DFT results

According to LDA+U, trigonal TiZrS₄ in P3̄m1, #164 (remark: doubtful: the gap is so narrow that the bands may be crossed or inverted) has a calculated band gap of 0.06 eV.

At the DFT-PBEsol level, orthorhombic VMnP₂ in Pmn2₁, #31 (uniaxial strain ∥ [100]: -3%) shows a distance from V to its farthest first-shell neighbor of 2.384 Å and a mean transverse normal strain of 0.752 %.

According to DFT-PBEsol, tetragonal Al₃IrRu₄Ti₂ in P4mm, #99 (under biaxial strain of -2.4% in the (001) plane, other dimensions fixed) has an average nearest-neighbor distance ⟨dNN⟩ of 2.545 Å, a shortest Ru–neighbor distance in the first coordination shell of 2.520 Å and a distance from Ru to its farthest first-shell neighbor of 2.581 Å.

According to SevenNet-0 (machine-learned potential), monoclinic NiPt₂CoSi₄ in Pm, #6 has a formation energy of -0.63 eV per atom.

According to PET-MAD-S 1.6 (machine-learned potential), tetragonal V₂YLaO₈ in I4̄m2, #119 (sheared by +3.38% between the [110] and [001] axes) has a strain energy of 1.973 meV/atom and a shearing stress of 1.316 GPa.

According to PET-MAD-S 1.6 (machine-learned potential), orthorhombic MoV₃Ti₄N₄ in Pmm2, #25 ((010)-plane biaxial strain: -1.5%) has a strain energy of 7.647 meV/atom and a mean in-plane stress σ∥ (positive = tensile) of -7.296 GPa.

According to PET-MAD-S 1.6 (machine-learned potential), TeMoO6 in Cmmm (remark: without LO-TO splitting) has an ω_max(Γ) of 984 1/cm.

At the DFT (LDA) level, β-Cu2HgI4 in I-42m (+2.4% biaxial strain in the (100) plane, other dimensions held) shows a calculated lowest direct bandgap of 0.789 eV. When Cu2HgI4 (I-42m) is measured, the band gap is 1.96 eV (film, optical measurement).